Simulation summary

[r2SCAN meta-GGA] BaCaLa (space group P4/nmm, #129): atomic volume = 48 Å^3/atom
[GGA-PBEsol] Cs2PdH2 (space group I4/mmm, #139): atomic volume = 26 Å^3/atom
[PET-OMat-S (machine-learned potential)] NaSbSe2 (space group C2/m, #12): atomic volume = 26 Å^3/atom
[EAM (force field)] Mg3Pt7 (space group C2/m, #12): atomic volume = 16 Å^3/atom
[GGA-PBEsol] TlIn7Te4 (space group Cm, #8): atomic volume = 31 Å^3/atom
[GGA-PBEsol] V3S4 (space group C2/m) (remark: not the ground state): atomic volume = 15 Å^3/atom; vs experimental value: volume = 15.62 Å³/atom (diffraction)
[rVV10] Mo2S2SeTe (space group C2/m): atomic volume = 21 Å^3/atom
[GGA-PBEsol] In2TaNbO8 (space group C2, #5): atomic volume = 12 Å^3/atom
[GGA-PBEsol] Bi2SSe2 (space group Pnma, #62): atomic volume = 26 Å^3/atom
[GGA-PBEsol] TiPdAl (space group P63/mmc, #194): atomic volume = 15 Å^3/atom
[MACE-MPA-0+D3(BJ) (machine-learned potential)] Mg2GeSiAs4 (space group I-4, #82): atomic volume = 24 Å^3/atom
[MACE-MPA-0 (machine-learned potential)] Fe3B (space group Pnma): atomic volume = 10 Å^3/atom
[GGA-PBEsol] Ta3Al2 (space group P4/mbm, #127): atomic volume = 17 Å^3/atom
[PET-OMat-S (machine-learned potential)] Rh3Ni (space group Pmmm, #47): atomic volume = 13 Å^3/atom
[r2SCAN meta-GGA] RhNiCu2 (space group C2/m): atomic volume = 12 Å^3/atom
[SG4] Ba2Ga3Al4Si (space group P-4m2): atomic volume = 22 Å^3/atom